| Crystal | Symmetry | Case | Functional | Cell volume per atom [Å^3/atom] | experiment |
|---|---|---|---|---|---|
| Mg6Tl2N | Fm-3m, No. 225 | - | r²SCAN+SOC | 19.0 | - |
| ordered CdSe0.2Te0.8 | R3m, No. 160 | - | Stillinger-Weber (force field) | 32.7 | - |
| In2AlGaTe4 | P1 | - | PET-OMAD-S (machine-learned potential) | 29.5 | - |
| dehydroxylated pyrophyllite (Al2Si4O11) | P-1, No. 2 | - | r²SCAN+D3(BJ) | 12.8 | volume = 13.06 Å³/atom (diffraction) |
| CaMg2Bi2 | P-3m1, No. 164 | -1.5% biaxial strain in the (0001) plane | vdW-DF3-opt2 | 29.1 | unstrained CaMg2Bi2 (P-3m1): volume = 29.76 Å³/atom (diffraction) |
| LaPd2Sn2 | C2/m | - | PBEsol | 22.5 | - |
| TaNbMn | Ima2 | - | MS0 | 15.6 | - |
| wurtzite SiC | - | - | PET-OMat-S (machine-learned potential) | 10.5 | volume = 10.34 Å³/atom (diffraction) |